Computed values

orthorhombic TaMoNi$_6$ (space group Pmm2, #25) / r2SCAN / magnetic moment 0.00 μB per atom
orthorhombic KCoF$_4$ (space group Pmm2, #25) / HSE06 / magnetic moment 0.11 μB per atom
Fe3N (space group P6322) / PBE / magnetic moment 1.53 μB per atom; vs experimental value: net moment 1.5 μB/atom
rhombohedral MnSeO$_3$ (space group R3c, #161) / r2SCAN+U / magnetic moment 0.00 μB per atom